Computed values

compound	space group	system	functional	remark	calculated band gap [eV]	lab value
rhombohedral AlAsSZn	R3m, rhombohedral	+2% (10-10) biaxial strain	HSE06	-	2.00	-
triclinic Br5Cs3RbTl	P1, triclinic	-	rMGGAC	-	4.44	-
In3AsS3	Cm	-	AM05	-	0.27	-
monoclinic Cd3Hg3Se2Te4	Cm, monoclinic	under uniaxial strain of +2.4% in the [010] direction, other dimensions fixed	r²SCAN	-	0.21	-
monoclinic Se5V2	C2/c, monoclinic	-	HSE06	doubtful	0.71	-
cubic LiPbRhZr	F-43m, cubic	using the LiZrRhSn cell parameters	HSE06	-	1.71	-
cubic cesium cadmium chloride	Pm-3m, cubic	-	HSE06@PBE	-	2.99	CsCdCl3 (P63/mmc): optical gap 4.75 eV (optical absorption)
monoclinic BaMnOS	P21/m, monoclinic	using the BaCoSO cell parameters	r2SCAN+rVV10	-	1.91	-
monoclinic C3In2N6	C2/m, monoclinic	-	GW (G₀W₀@r2SCAN)	-	2.86	-
cubic Cd3MgO4	P-43m, cubic	uniaxially strained by -1.5% along [110]	HSE12	-	2.25	-
theta-alumina	-	-	CAM-B3LYP	-	10.02	band gap 7.4 eV (θ)
NaBiHf2O6	R3	+3% uniaxial strain along [11-20], other dimensions held	TASK	-	4.80	-
tetragonal GeO4Si	I-4, tetragonal	using the SnSiO4 cell parameters	HSE06	-	6.17	-
orthorhombic CdTe2Zn	Pmm2, orthorhombic	+2% (001) biaxial strain, out-of-plane dimension fixed	GW (G₀W₀@r2SCAN)	-	1.74	-
CoI3	R-3	at 1.5 GPa	DD-r2SCANH	-	1.50	-
orthorhombic GaN2Sc	Pmc21, orthorhombic	-	PBEsol	-	2.44	-
monoclinic InNaS2	C2, monoclinic	-	HSE06	-	2.73	InNaS2 (R-3m): band gap 2.3 eV
GaAlB2N4	Amm2	-0.75% biaxial strain in the (001) plane	HSE06	-	4.35	-
hexagonal molybdenum phosphide	P-6m2, hexagonal	-	r2SCAN+SOC	-	0.00	band gap 0 eV (a metal, no gap)
orthorhombic LuP3YZr	Cmcm, orthorhombic	-	HSE06	-	0.00	-
AsNbO4	Cmc21	-	LDA	-	2.22	-
tetragonal CsF4TlZn	I4mm, tetragonal	uniaxially strained by +1% along [001]	HISS+SOC	-	5.77	-
rhombohedral GaIn2N5Sc2	R-3m, rhombohedral	-	HLE17	-	1.85	-
Au2Cu2SnSb	I4mm	-	LDA	-	0.00	-